Ge2Sb2Te5 (space group Cm), (010) surface, 12.0 Å film; SCAN; electron affinity 4.14 eV
CsNaF2 (11-20) (space group R-3m), t_film = 5.7 Å; HSEsol; calculated smallest direct gap 5.599 eV
NiPtGeSi (100) (space group Pmn21), t_film = 5.3 Å; MACE-MPA-0 (machine-learned potential); surface energy 1.37 J/m²
Si2CGe (11-20) (space group P3m1), t_film = 5.2 Å; PBEsol+D3(BJ); calculated band gap 0.00 eV
AlInGa2P4 (space group I-42m); LDA (remark: doubtful: it includes the strain energy of another functional's geometry); energy of mixing from InGaP2 and AlGaP2 in the P-4m2 structure -2.124 meV/atom
KNa2AuO (space group P4/mmm); PBE (remark: doubtful: the cell and its end members may not have kept one structure); energy of mixing from K3AuO and Na3AuO in the Pm-3m structure 35.81 meV/atom
GaInN2 (space group R-3m), Mg_In, 1/7 substitution; r2SCAN (remark: doubtful: it includes the strain energy of another functional's geometry); substitution energy -1.48 eV
LiBO2 (space group P21/c), (010) surface, 4.4 Å film; HSE06@PBE; electron affinity 1.67 eV
Ba2BiSbO4Cl2 (space group Amm2), V_O^0, pure-element reservoirs, 30-atom supercell; PBE; defect formation energy 3.72 eV
CuAl7 (space group R-3m), neutral Al-on-Cu antisite, 32-atom cell, Al-rich; MACE-MPA-0 (machine-learned potential); defect formation energy 0.18 eV
paraelectric SbSI, Ge_Sb, 1/8 substitution; r2SCAN+D3(BJ); lattice constant a 8.670 Å; lattice constant b 4.046 Å; lattice constant c 10.27 Å; mean distance from the doped site to its 3 nearest neighbours 2.369 Å; change in volume per atom -0.332 %
Ti3Pb (0001) (space group P63/mmc), t_film = 9.5 Å; PBE; density of states within about 0.2 eV of the Fermi level 1.506 states/eV per atom
Pt2Pd3, thin film exposing the (100) face, ~8 Å thick ({211} of the parent cubic lattice); PBE; work function 5.17 eV
MoTe2, V_Te^0 in a sheet, 36 atoms/cell; PBEsol; height between the outermost atoms 3.804 Å; mean outward shift of the defect site's first shell of neighbours -0.065 Å; largest shift of a host atom 0.166 Å
Li2SiO3 (space group Cmc21); r2SCAN; lattice constant a 9.359 Å; lattice constant b 5.357 Å; lattice constant c 4.644 Å [measured: a = 9.36, b = 5.395, c = 4.675 Å (diffraction, on the paper's own axes)]
Mo2AsP (100) (space group Pmn21), t_film = 5.0 Å; LDA; density of states within about 0.2 eV of the Fermi level 0.562 states/eV per atom